{"formula": "Sn2As2Se5", "sg": "P-3m1", "case": "P-3m1 order with 14% unlike pairs", "xc": "ωB97X", "remark": "doubtful: it includes the strain energy of another functional's geometry", "E − E(P3̄m1 order, 29% unlike pairs) [meV atom⁻¹]": -75.72}
{"formula": "rock-salt YN", "case": "uniaxial strain ε = +1.5% along [001]", "xc": "DFT (PBEsol)", "remark": "doubtful: the gap is so narrow that the bands may be crossed or inverted", "theoretical smallest direct gap [eV]": 0.427, "experimental value": "unstrained YN (Fm-3m): smallest direct gap = 1.45 eV (powder, optical absorption edge)"}
{"formula": "SnSb₃", "sg": "R3̄m", "case": "uniaxial strain ε = -1% along [112̄0]", "xc": "DFT (PBEsol)", "volume per atom [Å³/atom]": 28.7}
{"formula": "EuInSbBi", "sg": "P6/mmm", "xc": "PBE+U", "cell length a [Å]": 14.54, "unit-cell parameter c [Å]": 4.277}
{"formula": "NaScTe₂", "sg": "R3̄m", "xc": "r2SCAN meta-GGA", "volume per atom [Å³/atom]": 28.9}
{"formula": "VPdCoNi", "sg": "Pmmm", "xc": "DFT-LDA", "enthalpy of formation [eV/atom]": -0.18}
{"formula": "CoCu₁₁", "sg": "C2/m", "case": "+3% isotropic strain within the (010) plane", "xc": "HSE06 hybrid DFT", "magnetic moment [μB per atom]": 0.17}
{"formula": "LaNi₄Ag", "sg": "F4̄3m", "xc": "r2SCAN meta-GGA", "Poisson's ratio (Hill)": 0.335, "polycrystalline longitudinal sound velocity [km s⁻¹]": 4.682, "v_t (polycrystal) [km s⁻¹]": 2.332, "θ_D from elastic constants [K]": 317.9}
{"formula": "RbCuMnTe₂", "sg": "I4̄m2", "xc": "HSE06 hybrid DFT", "magnetic moment [μB per atom]": 1.00}
{"formula": "MnP-type IrSi", "sg": "Pnma", "case": "+4.5% uniaxial strain along [010]", "xc": "DFT (PBEsol)", "density of states within about 0.2 eV of the Fermi energy [states/eV per atom]": 0.509, "elastic strain energy [meV atom⁻¹]": 7.086, "applied uniaxial stress (σ > 0 for tension) [GPa]": 2.647}
{"formula": "tetragonal BaWO₄", "xc": "WC", "remark": "doubtful: it includes the strain energy of another functional's geometry", "enthalpy of formation [eV/atom]": -2.78, "experimental value": "formation enthalpy = -407.7 kcal/mol (298 K)"}
{"formula": "Sc₆Se₅", "sg": "C2/m", "xc": "r2SCAN meta-GGA", "remark": "without LO-TO splitting", "maximum zone-center phonon frequency (no LO-TO splitting) [cm⁻¹]": 268}
{"formula": "Co₂₁NiPt₂", "sg": "Immm", "xc": "rMS-RPBEl", "density of states within about 0.4 eV of the Fermi energy [states/eV per atom]": 0.881, "spin polarization P close to the Fermi level [%]": -66.63, "largest local magnetic moment (spin contribution) [μ_B]": 1.849}
{"formula": "Ga₂Al₂NP₃", "sg": "P3m1", "xc": "TASK", "average electron effective mass [mₑ]": 0.24}
{"formula": "CuBiO₂", "sg": "P2₁/m", "case": "-1.5% isotropic strain within the (001) plane", "xc": "PET-OMAD-S (machine-learned potential)", "elastic strain energy [meV atom⁻¹]": 1.978, "average in-plane normal stress (+ tensile, − compressive) [GPa]": -1.264}
{"formula": "Hf₂CN", "sg": "P4/nmm", "xc": "r2SCAN meta-GGA", "volume per atom [Å³/atom]": 12.0}
{"formula": "NbRh3B", "sg": "Pm-3m", "xc": "r2SCAN meta-GGA", "theoretical VBM–CBM gap [eV]": 0.00}
{"formula": "demicheleite-(Br) (BiSBr)", "case": "+1.2% isotropic strain within the (010) plane", "xc": "DFT-LDA", "remark": "doubtful", "m_h* (harmonic average over directions) [mₑ]": 0.982}
{"formula": "Zn3Sb2", "sg": "C2/m", "case": "+2.4% biaxial strain in the (010) plane", "xc": "DFT (PBEsol)", "elastic strain energy [meV atom⁻¹]": 7.400, "average in-plane normal stress (+ tensile, − compressive) [GPa]": 2.076}
{"formula": "ordered Hf₀.₅Ti₀.₅Rh₃", "sg": "P4/mmm", "case": "-1.2% isotropic strain within the (001) plane", "xc": "DFT (PBEsol)", "volume per atom [Å³/atom]": 14.1}
{"formula": "PtPbH₆", "sg": "R3̄m", "xc": "HSE06+BSE", "n(589 nm) with excitonic effects": 3.001}
{"formula": "TaNb2Mo2W6", "sg": "Cm", "case": "-2% biaxial strain in the (100) plane", "xc": "DFT (PBEsol)", "volume per atom [Å³/atom]": 15.7}
{"formula": "LaSc₃As₄Se₄", "sg": "Pm", "case": "+2.25% isotropic strain within the (010) plane", "xc": "evGW0@r2SCAN", "theoretical VBM–CBM gap [eV]": 0.42}
{"formula": "Cs₄CdSc₂Cl₁₂", "sg": "R3̄m", "xc": "PET-OMAD-S (machine-learned potential)", "lowest optical phonon frequency at Γ (imaginary shown as negative) [cm⁻¹]": 34.90}
{"formula": "ScAs", "sg": "P63/mmc", "case": "on the lattice of ScSb", "xc": "PET-OMat-S (machine-learned potential)", "second-order elastic constant C44 [GPa]": 27.43, "Poisson's ratio (Hill)": 0.088, "polycrystalline longitudinal sound velocity [km s⁻¹]": 4.205, "v_t (polycrystal) [km s⁻¹]": 2.827, "θ_D from elastic constants [K]": 309.4}
{"formula": "Y₂C₃N₆", "sg": "C2/m", "case": "uniaxial strain ε = -1% along [010]", "xc": "r2SCAN meta-GGA", "remark": "doubtful", "m_h* (harmonic average over directions) [mₑ]": 1.545}
{"formula": "Pb2CrWO6", "sg": "Fm-3m", "xc": "TASK", "magnetic moment [μB per atom]": 0.21}
{"formula": "CrNi3", "sg": "Pmmm", "xc": "DFT (PBEsol)", "remark": "doubtful: the cells may be in different spin or electronic states, so their differences needn't come from the stated change", "density of states within about 0.2 eV of the Fermi energy [states/eV per atom]": 1.315}
{"formula": "HfZr₂TiO₈", "sg": "C222", "case": "(010) biaxial strain, ε_∥ = +3%, ε_⊥ = 0", "xc": "G0W0+BSE", "binding energy E_bind of the lowest momentum-direct exciton [eV]": 0.622, "lowest bright exciton energy [eV]": 3.955, "n(589 nm) with excitonic effects": 2.200}
{"formula": "LuZn₂SbO₆", "sg": "R3", "xc": "HSE06 hybrid DFT", "remark": "doubtful: it includes the strain energy of another functional's geometry", "enthalpy of formation [eV/atom]": -2.07}
{"formula": "Mg₅Ag₆Al", "sg": "Immm", "xc": "r2SCAN meta-GGA", "enthalpy of formation [eV/atom]": -0.19}
{"formula": "InNi₅", "sg": "P6̄2m", "xc": "SevenNet-0 (machine-learned potential)", "second-order elastic constant C44 [GPa]": 55.83, "Poisson's ratio (Hill)": 0.350, "polycrystalline longitudinal sound velocity [km s⁻¹]": 4.865, "v_t (polycrystal) [km s⁻¹]": 2.338, "θ_D from elastic constants [K]": 339.7}